When HgF (I4/mmm) is measured, the volume is 18.25 Å³/atom (diffraction). r2SCAN+D3(BJ) predicts that HgF (F-43m) has an atomic volume of 21.4 Å^3/atom.

HSE06+BSE gives GaYCO (P63mc) an optical transition energy (median) of 5.401 eV.

PBEsol+SOC predicts that Pd3YbB (Pm-3m) has a DOS near E_F (about ±0.2 eV) of 0.722 states/eV per atom.

r2SCAN meta-GGA predicts that Mg2ZnCdO4 (P1) (P1 order) (remark: doubtful) has a hole effective mass (harmonic mean over directions) of 1.310 m_e.

HSE06 hybrid DFT gives Ga2ScY5O2 (Amm2) a DOS near E_F (about ±0.2 eV) of 0.544 states/eV per atom.

Measurements on SnSe (Fm-3m) find a volume of 27.27 Å³/atom (diffraction). r2SCAN meta-GGA predicts that SnSe (P63/mmc) has an atomic volume of 27.7 Å^3/atom.

DFT-LDA predicts that CS2 (Pa-3) has an atomic volume of 13.7 Å^3/atom.

HSE06 hybrid DFT gives Cd2CaCs2Te4 (C2/m) a calculated band gap of 2.35 eV.

r2SCAN+D3(BJ) gives Hf2NbTe3SSe2 (Cm) (remark: doubtful: two programs disagree under rVV10) a c-axis lattice parameter of 9.432 Å.

Stillinger-Weber (force field) predicts that ordered CdS0.25Se0.75 (P3m1) has an elastic stiffness c44 of 31.03 GPa, a Poisson's ratio (Hill) of 0.248, a longitudinal wave velocity of the polycrystalline aggregate of 4.251 km s⁻¹, a transverse elastic wave velocity in the polycrystal of 2.460 km s⁻¹ and a θ_D from the mean sound velocity of 271.1 K.

GGA-PBEsol predicts that CTe2 (Pnma) has a calculated band gap of 0.66 eV.

MACE-MPA-0 (machine-learned potential) gives OsTa3 (Pm-3n) an atomic volume of 16.9 Å^3/atom.

N12 gives Sc4BSb2 (I4/mmm) a lowest optical phonon frequency at Γ (imaginary shown as negative) of 90.95 1/cm.

r2SCAN meta-GGA gives Sr6CTeCl6 (P4/mmm) (with the lattice vectors of Ca6CTeCl6) a DOS near E_F (about ±0.4 eV) of 0.259 states/eV per atom.

r2SCAN+D3(BJ) predicts that Nb12TiTa2 (I4/m) (-2.25% strain along [001], no Poisson relaxation) has a DOS near E_F (about ±0.4 eV) of 1.352 states/eV per atom.

In the lab, SnS0.75Se0.25 (alloy, orthorhombic, Pnma) shows a smallest direct gap of 1.2 eV (film, UV-Vis transmission). evGW0@r2SCAN gives ordered SnS0.75Se0.25 (Amm2) (at 3 GPa) a calculated band gap of 0.23 eV.

MACE-MPA-0 (machine-learned potential) predicts that SrGeP2O8 (C2/m) has a formation energy of -2.51 eV per atom.

HSE06 hybrid DFT gives Pb2Sn6Se7S (Cm) a formation energy of -0.45 eV per atom.

HSE06 hybrid DFT gives Mo2Ta5 (C2/m) an atomic volume of 17.2 Å^3/atom.

r2SCAN meta-GGA gives BiFe2CaO6 (R3) (NSP calculation) a DOS near E_F (about ±0.2 eV) of 1.290 states/eV per atom and an energy difference E − E(FM start) of 1199 meV per Fe atom.

optB88-vdW gives MgGeBi2 (P4/mmm) an atomic volume of 27.4 Å^3/atom.

mBEEF gives HfLuN2 (R-3m) an atomic volume of 12.3 Å^3/atom.

SevenNet-0+D3(BJ) (machine-learned potential) gives ZrNa2Cs2Se4 (C222) (remark: without LO-TO splitting) an ω_max(Γ) of 269 1/cm.

In the lab, C18H16N2O4 (P-1) at ambient pressure shows a volume of 9.92 Å³/atom (293 K, diffraction). PET-OMat-S+D3(BJ) (machine-learned potential) gives C18H16N2O4 (P-1) (at 1.5 GPa) an atomic volume of 8.6 Å^3/atom.